First-principles data

1. Pd₃SeSTe₄ (space group Cm), Bi-on-Te substitution (BiTe) (site 1 of 4), 1 of 12 replaced: r²SCAN electronic DOS in a window of about ±0.4 eV centered on the Fermi energy 0.435 states/eV per atom
2. Pt₁₂AlGa₃ (space group P-42m): GGA-PBEsol calculated band gap Eg 0.0 eV
3. AgCo₄MnTe₂Se₆ (space group R3m): r²SCAN mass per unit volume 6.708 g cm⁻³, ⟨dNN⟩ 2.429 angstrom, lattice parameter a 7.420 angstrom, unit-cell edge length c 17.56 angstrom, average nearest-neighbor distance around Se (CN = 4) 2.434 angstrom, average nearest-neighbor distance around Te (CN = 4) 2.576 angstrom
4. U₄ReOsAl₆(10-10) (space group P-3m1), 9.0 Å thick film: rVV10 (remark: doubtful: the cells may differ in a second way, such as a distortion that only some of them made, so their differences needn't come from the stated change) magnetic moment per atom 0.2 μB/atom
5. IrRu₃O₈ (space group Immm): r²SCAN mass per unit volume 8.260 g cm⁻³, ⟨dNN⟩ 1.940 angstrom, lattice parameter a 6.247 angstrom, b lattice parameter 6.334 angstrom, unit-cell edge length c 6.335 angstrom, average nearest-neighbor distance around Ru (CN = 6) 1.969 angstrom
6. MoNi₂Zn, (110)-oriented film, roughly 7 angstroms thick: GGA-PBEsol electronic DOS in a window of about ±0.2 eV centered on the Fermi energy 0.721 states/eV per atom
7. La₂Pd₄Al₃Si (space group P-4m2), neutral missing Pd atom (VPd) (site 1 of 3), 30-atom simulation cell, with respect to the elemental phases: GGA-PBEsol ΔEf 2.0 eV
8. cubic double perovskite Sr₂AlNbO₆: evGW0@r2SCAN calculated width of the largest electronic gap close to EF 5.019 eV, calculated HOMO-LUMO gap 5.019 eV
9. Ba₃LaO₄(010) (space group C2/m), 7.5 Å thick film: SevenNet-0 (machine-learned potential) surface energy per unit area 0.4 J/m²
10. Mg₃Y₃Zn₂Al(10-10) (space group P-62m), 13.1 Å thick film: HISS electronic DOS in a window of about ±0.2 eV centered on the Fermi energy 0.628 states/eV per atom
11. Cd₄ZnHgSe₅Te (space group Cm): r²SCAN average electron effective mass 0.08 m₀
12. TiTa3Nb2C3 (space group P3m1), neutral C vacancy (site 1 of 3), 36-atom cell, from the pure elements: PET-OMAD-S (machine-learned potential) ΔEf 2.6 eV
13. Rb2OsF2Cl4 (space group C2/m), neutral Cl vacancy, 36-atom cell, from the pure elements: SevenNet-0 (machine-learned potential) ΔEf 1.8 eV
14. CaFeC (space group P4/nmm): optB86b-vdW electronic DOS in a window of about ±0.2 eV centered on the Fermi energy 0.585 states/eV per atom
15. BeHgGeSe₄ (space group I-4), neutral missing Ge atom (VGe), 35-atom simulation cell, with respect to the elemental phases: MACE-MPA-0 (machine-learned potential) ΔEf 3.2 eV
16. Hf₄ZrSe₈Te₂ (space group Cm), 2D sheet, 2L: r2SCAN+D3(BJ) ionization energy 5.2 eV
17. Zr₂TiIn (space group P4/mmm), Nb-on-Zr substitution (NbZr), 1 of 16 replaced: GAM substitution energy 0.4 eV
18. Al₃PAs₂(110) (space group Cmc2₁), 11.9 Å thick film: r²SCAN calculated minimum direct band gap 2.104 eV
19. Ti3TaW4 (space group Cmm2): GGA-PBEsol bulk elastic modulus 217 GPa
20. Sr2SnO4 (space group Cmce): LMBJ calculated width of the largest electronic gap close to EF 4.845 eV, calculated HOMO-LUMO gap 4.845 eV [lab value: optical gap 4.6 eV (roughly, at an unstated temperature, by optical absorption)]
21. RhPt₂Zn₃(101) (space group P4/mmm), 11.4 Å thick film: r²SCAN calculated band gap Eg 0.0 eV
22. VAgGa (space group P4/nmm), Ti substituting for V, 1 in 8: r²SCAN electronic DOS in a window of about ±0.4 eV centered on the Fermi energy 0.474 states/eV per atom
23. Hf2ZrNbN4 (space group R-3m): PBEsol+DMFT long-time d-shell moment in the paramagnet (maximum over sites) 0.135 μB, largest unscreened (instantaneous) d-shell local moment 1.610 μB, m*/m_band 1.052
24. Fr₂ScInCl₆(110) (space group Fm-3m), 7.7 Å thick film: PET-MAD-S 1.6 (machine-learned potential) surface energy per unit area 0.1 J/m²
25. TiMoSi(001) (space group Pnma), 4.0 Å thick film: vdW-DF2 (remark: doubtful: it includes the strain energy of another functional's geometry) surface energy per unit area 2.0 J/m²
26. BeZn₄S₅(100) (space group I-4m2), 7.4 Å thick film: r²SCAN ionization energy 6.3 eV
27. Nb₂C (space group P-3m1), Ge-on-C substitution (GeC), 1 of 9 replaced: r²SCAN electronic DOS in a window of about ±0.4 eV centered on the Fermi energy 0.477 states/eV per atom
28. CsIBr₂(10-10) (space group R-3m), 3.7 Å thick film: SevenNet-l3i5 (machine-learned potential) (remark: doubtful: a label or description may not fit the structure that was computed) surface energy per unit area 0.0 J/m²
29. FrAu₂As (space group P2₁/m), Si-on-As substitution (SiAs), 1 of 8 replaced: TASK calculated width of the largest electronic gap close to EF 1.131 eV, calculated HOMO-LUMO gap 0.000 eV
30. Li2MgTiO4 (space group I-4m2), (100) surface, 10.1 Å film: r²SCAN conduction band minimum below the vacuum level 3.5 eV
31. Na₄SnSe₄(001) (space group P-42₁c), 10.9 Å thick film: GGA-PBEsol surface energy per unit area 0.3 J/m²
32. Ba₂Zn₂PAsO(010) (space group Cm), 8.1 Å thick film: HSE calculated band gap Eg 1.7 eV